Pd2Nb (Immm), under an applied pressure of 2 GPa
functional: PBEsol
remark: without LO-TO splitting
maximum zone-center phonon frequency (no LO-TO splitting): 204 cm⁻¹

CuGeAsTe (R3m), lattice parameters set to CuSiAsTe values
functional: TM
calculated bandgap: 0.00 eV

CuNiPtSc (Pmmm)
functional: r2SCAN+SOC
volume per atom: 13.9 Å³ per atom

Al4NbZr (F-43m), -0.5% (001) biaxial strain
functional: HSE06
remark: without LO-TO splitting
maximum zone-center phonon frequency (no LO-TO splitting): 523 cm⁻¹

AlAuHf (F-43m)
functional: evGW0@r2SCAN
calculated E_g^dir: 1.282 eV

ordered Pb2Ge1.5Si1.5 (Imm2)
functional: r2SCAN
ρ: 6.543 g cm⁻³
average nearest-neighbor distance: 2.599 Å
lattice parameter a: 4.204 Å
cell length b: 4.343 Å
unit-cell edge length c: 31.44 Å
mean bond length between the Pb site and its 4 nearest neighbours: 2.762 Å

H (P63/mmc), under an applied pressure of 2 GPa
functional: sX-LDA
volume per atom: 6.4 Å³ per atom

Sr2La2S3OCl2 (Pm)
functional: HSE06
calculated E_g^dir: 4.044 eV

chalcopyrite BeGeN2
functional: HSE06
calculated E_g^dir: 4.530 eV
experiment: BeGeN2 (Pmc21): band gap = 4.9 eV (powder, diffuse reflectance)

Zn2Hg2Cd3Te7 (R3m)
functional: HSE06
calculated bandgap: 0.88 eV

Al5InPAs5 (Pmm2), under an applied pressure of 2 GPa
functional: LDA
calculated E_g^dir: 1.248 eV

V3Al (P4/mmm), -2.4% biaxial strain in the (100) plane
functional: LDA
near-Fermi-level density of states (DOS, window half-width ≈ 0.2 eV): 0.810 states/eV per atom
mean magnitude of the group velocity on the Fermi surface: 2.548 10⁵ m/s

Zr2Te3SeCl4 (Cm), shear strain of +3% between the [100] and [010] directions
functional: r2SCAN
lowest zone-centre optic mode frequency (negative when imaginary): 54.49 cm⁻¹

GaPd5P (P4/mmm)
functional: r2SCAN+rVV10+SOC
volume per atom: 14.6 Å³ per atom

CuTa2 (Fmmm)
functional: PBEsol
speed of sound (shear waves, polycrystal): 2.034 km s⁻¹
θ_D from elastic constants: 272.3 K

Ir2CoScB2 (Cccm), +2% (010) biaxial strain
functional: PET-OMat-S (machine-learned potential)
volume per atom: 12.5 Å³ per atom

ScGa3Zn2O8 (R-3m)
functional: PBEsol
conduction-band effective mass: 0.26 mₑ

MnLa2O4 (I4/mmm), under an applied pressure of 16 GPa
functional: PBEsol+SOC
net magnetization: 0.00 μ_B/atom

ordered Sn0.25Si0.25Ge0.5 (Pm), -1% strain applied along the [010] axis
functional: HSE06
strain energy per atom: 0.924 meV per atom
longitudinal stress in uniaxial tension (+) or compression (−): -1.201 GPa

Pt2TaMg (P4/mmm)
functional: PET-MAD-S 1.6 (machine-learned potential)
volume per atom: 15.8 Å³ per atom

ZrHf2Sc9 (Immm)
functional: vdW-DF-C09
remark: doubtful: it includes the strain energy of another functional's geometry
ΔH_f: 0.07 eV/atom

ZnSnO3 (R32)
functional: PBEsol
θ_D from elastic constants: 428.6 K

In2AgLi (Fm-3m)
functional: MACE-MPA-0 (machine-learned potential)
volume per atom: 20.5 Å³ per atom

rock-salt AlP (Fm-3m)
functional: HISS
volume per atom: 15.8 Å³ per atom

LiRbSe (P4/nmm)
functional: PET-OMat-S (machine-learned potential)
volume per atom: 27.2 Å³ per atom

Ga5AlP4Bi2 (Pmm2)
functional: PBEsol
volume per atom: 23.5 Å³ per atom

SrLaAu2P2 (P-3m1)
functional: LDA
ΔH_f: -1.03 eV/atom

GaOsNbMg (F-43m)
functional: r2SCAN
lowest zone-centre optic mode frequency (negative when imaginary): 161.6 cm⁻¹

ordered Cs0.5Na0.5MgAs (P4mm)
functional: HSE06
conduction-band effective mass: 0.17 mₑ

AgNaO2 (C2/c)
functional: SevenNet-l3i5+D3(BJ) (machine-learned potential)
remark: without LO-TO splitting
maximum zone-center phonon frequency (no LO-TO splitting): 586 cm⁻¹

SnRhZrLi (F-43m)
functional: HISS
calculated bandgap: 1.86 eV

PbSbO2F (P21/m)
functional: rVV10
volume per atom: 18.5 Å³ per atom